Calculated properties

trigonal LiI (P-3m1), +0.5% uniaxial deformation along [1-100] / rev-vdW-DF2 (remark: without LO-TO splitting) / highest zone-center phonon frequency: 295 cm⁻¹ [experiment: LiI (Fm-3m): highest zone-centre phonon 144 cm⁻¹ (film, far-infrared transmission)]